Al3CuAg2WMo in P4mm, periodic 1/1 multilayer; OFR2 (remark: doubtful: the average over energy may be far from the value at the Fermi level itself, and can even change the other way); electronic DOS in a window of about ±0.4 eV centered on the Fermi energy: 0.601 states/eV per atom
ScAlTe3 in Pmm2, 2 + 2 superlattice; HSE06; hole conductivity effective mass (directional harmonic mean): 0.704 m0
Bi2Cd2SrBaH2 in P4mm, periodic 1/1 multilayer; r2SCAN+D4 (remark: doubtful); Im(ñ) at 589 nm: 1.310
ordered Si0.5Ge0.5O2 in I-4, periodic 3/3 multilayer; PBEsol; mean atomic volume: 16 Å^3/atom
Ni3Pd3Sn2 in Pmm2, 1 + 1 superlattice; PBEsol; mean atomic volume: 14 Å^3/atom
Pd3Sc2Sm in P4/mmm; LDA; net spin moment: 1.0 μ_B/atom
Y2NiRh in Pmmn, 2 + 2 superlattice; PBEsol; Debye temperature from elastic wave velocities: 260.8 K
Cs2Cd2SbBi in P4mm; r2SCAN (remark: doubtful: the k-mesh, or the interpolation on it, may be too coarse); electronic DOS in a window of about ±0.4 eV centered on the Fermi energy: 0.120 states/eV per atom
ordered Hf0.5Zr0.5B2 in P6/mmm, periodic 1/1 multilayer; PBEsol; mean atomic volume: 10 Å^3/atom
InGaAsSb in P2221; r2SCAN; formation energy per atom: -0.3 eV atom⁻¹
ordered Mo0.5W0.5Cr2 in Pmma, periodic 2/2 multilayer; PBEsol; electronic DOS in a window of about ±0.4 eV centered on the Fermi energy: 1.317 states/eV per atom
antifluorite dimagnesium carbide; SevenNet-l3i5 (machine-learned potential); incompressibility: 105 GPa [measured: bulk modulus = 87 GPa (cubic)]
Zr2InGa in Cmmm; OFR2; mean atomic volume: 20 Å^3/atom
Cu5RhTa2 in Amm2; PBEsol; electronic DOS in a window of about ±0.4 eV centered on the Fermi energy: 0.726 states/eV per atom
FeNiGe2 in P6/mmm, 2 + 2 superlattice; optB86b-vdW; electronic DOS in a window of about ±0.4 eV centered on the Fermi energy: 0.683 states/eV per atom; spin polarization around the Fermi energy: -35.19 %; maximum atom-resolved spin moment: 1.331 μB
V4TaZr in Pmma, periodic 2/2 multilayer; PBEsol; electronic DOS in a window of about ±0.4 eV centered on the Fermi energy: 1.481 states/eV per atom; GH: 22.82 GPa; Young's modulus (Voigt–Reuss–Hill average): 65.60 GPa; ν (Hill average): 0.437; polycrystalline longitudinal sound velocity: 4.874 km s⁻¹; speed of sound (shear waves, polycrystal): 1.626 km s⁻¹
CuNi3Ca2Ge2 in P3m1; HSE06; electronic DOS in a window of about ±0.4 eV centered on the Fermi energy: 0.384 states/eV per atom
AlCo3 in Fm-3m; LDA; electronic DOS in a window of about ±0.4 eV centered on the Fermi energy: 1.314 states/eV per atom; spin polarization around the Fermi energy: -64.73 %; maximum atom-resolved spin moment: 1.548 μB
Ru2V3Nb3 in Amm2, periodic 1/1 multilayer; PET-OMAD-S (machine-learned potential); mean atomic volume: 15 Å^3/atom
Zr2Si in I4/mcm; HSE06; mean atomic volume: 19 Å^3/atom [measured: volume = 19.29 Å³/atom (diffraction)]
AuNiO2 in R-3m; PBEsol+DMFT; largest lasting magnetic moment of any d shell in the paramagnetic regime: 1.581 μB; largest instantaneous d-shell moment m_inst: 1.743 μB; quasiparticle mass renormalisation: 4.143
SnCu2STe2 in Imm2; r2SCAN; crystal density: 5.758 g/cc; mean nearest-neighbor separation: 2.424 angstrom; lattice parameter a: 4.256 angstrom; unit-cell parameter b: 12.57 angstrom; c-axis lattice parameter: 5.745 angstrom; mean interatomic distance between tin and its 4 nearest neighbouring atoms: 2.687 angstrom
In2PdCuAu6 in P3m1, periodic 1/1 multilayer; r2SCAN+rVV10; electronic DOS in a window of about ±0.4 eV centered on the Fermi energy: 0.341 states/eV per atom
PNBrCl in Cm, periodic 1/1 multilayer; rev-vdW-DF2; theoretical band gap: 3.4 eV